Within PBE, substitutional N on the O site (4-fold site) in ordered SrHf$_{0.5}$Ti$_{0.5}$O$_3$ (No. 87) (site fraction 1/24) is found to have a lattice parameter a of 5.671 Å, a unit-cell parameter c of 8.133 Å, an average bond length at the dopant site (2 nearest neighbors) of 2.077 Å and a volume change per atom of 0.575 %. A neutral N vacancy (next to 2 Al and 2 Ga) in Ga2AlN3 (Imm2) (30-atom cell, from the pure elements) was studied in optB86b-vdW (remark: doubtful: it includes the strain energy of another functional's geometry), where its formation enthalpy equals 4.9 eV. Within PBEsol, InAl3N4 (P3m1) is found to have a cell volume per atom of 12 Å3/atom. Within PBEsol, the (001) surface of FeTaO4 (P21/c) (7.6 Å film) (remark: not the ground state) is found to have a computed VBM–CBM gap of 0.0 eV. Within PBE, a (100)-oriented ordered PdGe$_{0.5}$Si$_{0.5}$ surface (No. 31) (t$_{film}$ = 5.2 Å) is found to have a near-Fermi-level density of states (DOS, window half-width ≈ 0.2 eV) of 0.400 states/eV per atom. Substitutional Ga on the Si site in β-N$_4$Si$_3$ (No. 176) (site fraction 1/12) was studied in PBE0 (remark: doubtful), where its total spin moment m$_s$ of the cell equals 0.500 Bohr magnetons and its largest local spin magnetic moment μ$_{spin}$ equals 0.239 Bohr magnetons. a (10$\bar{1}$0)-oriented Ag$_2$In$_3$ surface (No. 164) (t$_{film}$ = 12.2 Å) was studied in PBEsol, where its mean NN distance equals 2.812 Å, its film thickness measured between the outermost atomic centers equals 10.90 Å and its shortest interatomic distance equals 2.760 Å. Within SCAN, a (110)-oriented B1 NY surface (t$_{film}$ = 6.9 Å) is found to have a conduction band minimum below the vacuum level of 1.7 eV. Within PBEsol, a neutral vacancy in Ge (No. 164) (36-atom simulation cell, +1.5% equibiaxial strain parallel to (0001)) is found to have a total spin moment m$_s$ of the cell of 0.005 Bohr magnetons and a largest local spin magnetic moment μ$_{spin}$ of 0.000 Bohr magnetons. A nanosheet of GaIn$_2$Se$_3$ (No. 1) (2-layer slab) was studied in r2SCAN+D3(BJ), where its VBM depth below vacuum equals 5.8 eV. a (001)-oriented scheelite GeO$_4$Zr surface (t$_{film}$ = 10.7 Å) was studied in LDA, where its VBM depth below vacuum equals 7.8 eV. ordered Al$_{0.75}$Ga$_{0.25}$P (No. 215) was studied in PBEsol, where its maximum zone-centre vibrational frequency of the computational cell equals 433.7 cm-1 and its mixing enthalpy with respect to F$\bar{4}$3m AlP and F$\bar{4}$3m GaP equals 3.125 meV/atom. a (010)-oriented GeN$_4$Si$_2$ surface (No. 11) (t$_{film}$ = 5.9 Å) was studied in PBE (remark: doubtful: it includes the strain energy of another functional's geometry), where its specific surface energy equals 2.3 J m-2. Within LDA, substitutional Ru on the Co site (6-fold site) in Co$_7$Ge$_6$Ti$_4$ (No. 229) (dopant: Ru, 14.3%) (remark: doubtful: the average over energy may be far from the value at the Fermi level itself, and can even change the other way) is found to have a near-Fermi-level density of states (DOS, window half-width ≈ 0.4 eV) of 0.500 states/eV per atom. Within PBE, a (11$\bar{2}$0)-oriented FeNi$_4$Pt$_2$ surface (No. 166) (t$_{film}$ = 5.3 Å) is found to have a mean NN distance of 2.450 Å, a film thickness measured between the outermost atomic centers of 4.107 Å and a shortest interatomic distance of 2.356 Å. GeO$_3$Ti (No. 148) was studied in SevenNet-0 (machine-learned potential), where its formation energy from the elements equals -2.3 eV atom⁻¹. Within LDA, substitutional As on the Se site in Se$_4$Tl$_3$V (No. 217) (site fraction 1/16) (remark: doubtful: it includes the strain energy of another functional's geometry) is found to have an energy of substitution of 2.0 eV. Within PBE, ordered PbSe$_{0.25}$S$_{0.75}$ (No. 221) is found to have a maximum zone-centre vibrational frequency of the computational cell of 118.6 cm-1 and a mixing enthalpy with respect to Fm$\bar{3}$m PbS and Fm$\bar{3}$m PbSe of 10.76 meV/atom. Within LDA, a (100)-oriented CGeSi$_2$ surface (No. 31) (t$_{film}$ = 6.7 Å) is found to have a mean NN distance of 1.966 Å, a film thickness measured between the outermost atomic centers of 6.155 Å and a shortest interatomic distance of 1.795 Å. GeHfO$_8$TiZr (No. 16) was studied in MACE-MPA-0 (machine-learned potential), where its formation energy from the elements equals -3.0 eV atom⁻¹. IrMn$_2$Pt (No. 12) was studied in LDA (remark: not the ground state), where its net magnetization equals 0.6 μ_B/atom. Substitutional B on the Ge site in C$_7$Ge (No. 215) (site fraction 1/8) was studied in r2SCAN, where its lattice parameter a equals 3.822 Å, its average bond length at the dopant site (4 nearest neighbors) equals 1.607 Å and its volume change per atom equals -2.386 %. A nanosheet of orthorhombic GeSe (2-layer slab) was studied in HSE06@PBE, where its VBM depth below vacuum equals 4.8 eV. Experiment gives GeSe (orthorhombic (GeS-type, Pnma)) an ionisation energy of 5.47 eV (photoemission). Within PBE, the (11-20) surface of Al2PSb (R3m) (6.2 Å film) (remark: doubtful) is found to have a WF of 4.9 eV. Within MACE-MPA-0 (machine-learned potential), IrO$_8$Ru$_3$ (No. 47) is found to have a G$_{VRH}$ of 78.05 GPa, an isotropic Young's modulus in the Voigt–Reuss–Hill (VRH) scheme of 211.4 GPa and a Hill-averaged Poisson ratio of 0.354. Within PBE+D3, a nanosheet of ordered BiSbSe$_{1.5}$S$_{0.5}$Te (No. 6) (1-layer-thick film) is found to have a conduction-band effective mass of 0.11 mₑ. Within PBE, ordered Ga$_{0.5}$Al$_{0.5}$N (No. 31) is found to have a static ε$_r$ of 10. The (11-20) surface of Hg2Zn3S5 (R3m) (3.9 Å film) was studied in r2SCAN, where its specific surface energy equals 0.3 J m-2. Within r2SCAN, S substituting for Br in matlockite-type SrFBr (P4/nmm) (1 in 8) is found to have a total spin moment m$_s$ of the cell of 0.998 Bohr magnetons and a largest local spin magnetic moment μ$_{spin}$ of 0.520 Bohr magnetons. a (100)-oriented ordered Hf$_{0.5}$Zr$_{0.5}$O$_2$ surface (No. 119) (t$_{film}$ = 8.0 Å) was studied in vdW-DF-C09 (remark: doubtful: it includes the strain energy of another functional's geometry), where its specific surface energy equals 1.2 J m-2. Hf$_3$N$_8$Si$_3$ (No. 5) was studied in PET-MAD-S 1.6 (machine-learned potential), where its maximum zone-centre vibrational frequency of the computational cell equals 945.5 cm-1. Within r2SCAN, a (010)-oriented CNNbTi surface (No. 12) (t$_{film}$ = 6.1 Å) is found to have a WF of 3.6 eV.